Simulation summary

When monoclinic Al2 N6 Sc3 Y1 (P2/m, #10) is calculated with SevenNet-0+D3(BJ) (machine-learned potential), the compression modulus is 230 GPa.

When Rb2AuCl (Cmcm) (+2.4% uniaxial strain along [010]) is calculated with HSE06 hybrid DFT, the computed direct band gap is 0.713 eV, the elastic strain energy is 1.315 meV atom⁻¹ and the uniaxial stress (+ tensile, − compressive) is 0.441 GPa.

When Nb (Im-3m) is measured, the volume is 18.07 Å³/atom (diffraction). We ran r2SCAN meta-GGA on orthorhombic Nb (Fddd, #70) and found that its volume is 18.4 Å³ per atom.

When trigonal Cu2 La1 S4 Y1 (P3̄m1, #164) is calculated with r2SCANh, the computed E_g is 2.87 eV.

When monoclinic Br3 Cl1 H3 I2 Li3 (Cm, #8) (+1% (001) biaxial strain) is calculated with AM05, the elastic strain energy is 0.338 meV atom⁻¹ and the average of the two in-plane principal stresses (tension taken as positive) is 0.214 GPa.

When tetragonal Mo1 Sn1 W1 (I4/mmm, #139) is calculated with vdW-DF3-opt2, the computed E_g is 0.00 eV.

We ran PET-OMat-S (machine-learned potential) on tetragonal Ag1 In1 Mn1 Zn1 (P4mm, #99) (uniaxially strained by -2.25% along [110], zero transverse strain) (remark: doubtful: it relaxed to a cell whose proportions differ from the given one's by over 8%) and found that its elastic strain energy is 3.207 meV atom⁻¹ and its uniaxial stress (+ tensile, − compressive) is -2.758 GPa.

When rhombohedral B1 N4 Sb1 Si1 (R3, #146) is calculated with DFT (PBEsol), the volume is 14.7 Å³ per atom.

As measured, unstrained Na (Im-3m) has a plasma energy of 5.7 eV (Drude fit to optical data) and a plasma energy of 5.91 eV (from optical plasma edge, core polarisation neglected). As measured, unstrained Na (bcc, Im-3m) has a plasma energy of 5.71 eV (optical). When body-centered cubic Na (-0.75% (111) biaxial strain) is calculated with r2SCAN+D3(BJ)-ATM, the average DOS within approximately ±0.2 eV of the Fermi level is 0.432 states/eV per atom, the average v_F is 11.30 10⁵ m/s, the direction-averaged Drude plasma frequency is 6.234 eV, the intraband plasma energy for polarisation parallel to the basal plane is 6.236 eV, the ħω_p,c is 6.231 eV and the direction-averaged resistivity scaling figure of merit (ρ_0λ) is 13.87 10⁻¹⁶ Ω m².

When rhombohedral Al2 As3 Bi1 Ga2 (R3m, #160) is calculated with r2SCAN meta-GGA, the volume is 24.9 Å³ per atom.

We ran PET-OMAD-S (machine-learned potential) on Ca2SnSe3 (P-3m1) and found that its volume is 25.9 Å³ per atom.

We ran DFT (PBEsol) on orthorhombic C4 Mo1 Nb2 Ta1 (Pmmm, #47) and found that its softest optical mode frequency at q = 0 (negative if unstable) is 83.19 cm⁻¹.